Within r2SCAN, triclinic ScGaNb2O8 in P-1 (SL with (m, n) = (2, 2)) (remark: doubtful) is found to have a hole effective mass (harmonic mean over directions) of 2.980 m₀. orthorhombic CuAgC4N6 in Amm2 (SL with (m, n) = (2, 2)) was studied in r²SCAN+D3(BJ) (remark: doubtful), where its hole effective mass (harmonic mean over directions) equals 6.706 m₀. Within mBJ, trigonal NaLiSc2S4 in P3m1 (SL with (m, n) = (2, 2)) is found to have a hole effective mass (harmonic mean over directions) of 0.660 m₀ and a median energy of optical transitions of 5.620 eV. Within PBEsol, orthorhombic Zn2PN3 in Cmc2_1 is found to have a hole effective mass (harmonic mean over directions) of 0.835 m₀. monoclinic Ba2CPNI2 in Cm was studied in TASK (remark: doubtful), where its hole effective mass (harmonic mean over directions) equals 1.751 m₀. When ZnS (P63mc) is measured, the hole mass is 1.4 m_e (along c, top), the shear modulus is 33.3 GPa (single crystal), the Young's modulus is 87.3 GPa (single crystal), the C11 is 122 GPa (single crystal, ultrasonic), the C12 is 59 GPa (single crystal, ultrasonic) and the C13 is 50.9 GPa. wurtzite ZnS in P6_3mc was studied in r2SCAN, where its hole effective mass (harmonic mean over directions) equals 0.497 m₀, its isotropic shear modulus μ (Hill approximation) equals 35.23 GPa, its VRH Young's modulus equals 91.90 GPa, its elastic stiffness constant C11 equals 127.7 GPa, its elastic stiffness constant C12 equals 58.93 GPa and its elastic stiffness constant C13 equals 44.84 GPa. Within PBEsol, orthorhombic Ga2AlInPAs3 in Pmm2 (SL with (m, n) = (2, 2)) is found to have a hole effective mass (harmonic mean over directions) of 0.133 m₀. Within LDA, CdZnS2 in R3m is found to have a hole effective mass (harmonic mean over directions) of 0.345 m₀. tetragonal Sr3MgSe4 in P4/mmm was studied in GLLB-SC, where its hole effective mass (harmonic mean over directions) equals 0.570 m₀. Within HSE06, tetragonal ZnSnAsP in P-4 (SL with (m, n) = (2, 2)) is found to have a hole effective mass (harmonic mean over directions) of 0.152 m₀. Within LDA (VWN), orthorhombic AlGaTe3 in Imm2 (SL with (m, n) = (1, 1)) is found to have a hole effective mass (harmonic mean over directions) of 0.318 m₀. trigonal K6OSeS in P3m1 (SL with (m, n) = (1, 1)) was studied in LDA, where its hole effective mass (harmonic mean over directions) equals 1.196 m₀ and its median energy of optical transitions equals 5.278 eV. tetragonal BiSbO4 in I4_1/a was studied in WC, where its hole effective mass (harmonic mean over directions) equals 1.290 m₀. Within PBEsol, monoclinic Ag2InGaO4 in P2/c (SL with (m, n) = (2, 2)) (remark: doubtful) is found to have a hole effective mass (harmonic mean over directions) of 0.707 m₀. Within SCAN+rVV10, tetragonal Fe4Ti2SiGe in P4/nmm (SL with (m, n) = (2, 2)) is found to have a hole effective mass (harmonic mean over directions) of 0.453 m₀. tetragonal Y2TaNbO8 in I-4 (SL with (m, n) = (1, 1)) was studied in mBJ, where its hole effective mass (harmonic mean over directions) equals 2.376 m₀ and its median energy of optical transitions equals 9.404 eV.